Simulation summary

Mg2AuAlTe4 (I-42m, tetragonal) / PBEsol / computed minimum direct energy gap: 1.167 eV
Rb4HfSe4 (I-42m, tetragonal), +2.25% biaxial strain in (001), no Poisson relaxation / GLLB-SC / computed minimum direct energy gap: 5.451 eV
C5H5BrNO4Re (P-1, triclinic), under an applied pressure of 1 GPa / HSE06+D3(BJ) / computed minimum direct energy gap: 4.226 eV
SrZnO2 (Cmcm) / HSE06 / computed minimum direct energy gap: 3.770 eV; vs lab value: SrZnO2 (Pnma): band gap = 3.95 eV (nanostructure, optical absorption edge)
aluminum tetraoxycarbide (Cmc21, orthorhombic), under biaxial strain of +1% in the (001) plane / M06-HF / computed minimum direct energy gap: 10.30 eV
C12H14Ru (P212121, orthorhombic), under an applied pressure of 4.5 GPa / HISS / computed minimum direct energy gap: 4.316 eV
Rb2TeCl4Br2 (I4/mmm, tetragonal) / HSE06 / computed minimum direct energy gap: 3.325 eV / hole effective mass (harmonic mean over directions): 1.364 mₑ
InB3N4 (Amm2, orthorhombic), under biaxial strain of +1.5% in the (010) plane / HSE06 / computed minimum direct energy gap: 2.290 eV / hole effective mass (harmonic mean over directions): 0.763 mₑ / E_strained − E_unstrained: 7.001 meV/atom / mean biaxial stress (tension positive): 7.712 GPa
cinnabar-type mercury selenide, under an applied pressure of 0.5 GPa / GW (G0W0@PBE) / computed minimum direct energy gap: 1.349 eV; vs lab value: HgSe (F-43m) at ambient pressure: band gap = 0.0 eV (zero-gap material)
Ag3VTe4 (P-43m, cubic) / HSE06 / computed minimum direct energy gap: 1.477 eV / hole effective mass (harmonic mean over directions): 0.478 mₑ
C4H10F4SiS2 (P21/c, monoclinic), with the lattice vectors of C4H10F4GeS2 / rVV10 (remark: doubtful: the cell isn't fully relaxed) / computed minimum direct energy gap: 4.998 eV
lithium barium orthosilicate (I-42m, tetragonal) / B3PW91 / computed minimum direct energy gap: 6.820 eV / 50th-percentile optical transition energy: 13.04 eV
Sr3Ge2O7 (I4/mmm, tetragonal) / LAK / computed minimum direct energy gap: 3.232 eV
Zn2HgTe3 (P1, triclinic) / r²SCAN+rVV10 / computed minimum direct energy gap: 0.681 eV
Ga2Al3BAs6 (Cm, monoclinic), +2.4% biaxial strain in (010), no Poisson relaxation / M08-SO / computed minimum direct energy gap: 3.279 eV
SiCl2F3I (Cmce, orthorhombic) / HSE06+D3 (remark: doubtful: it relaxed to a cell whose proportions differ from the given one's by over 8%) / computed minimum direct energy gap: 3.987 eV / hole effective mass (harmonic mean over directions): 1.544 mₑ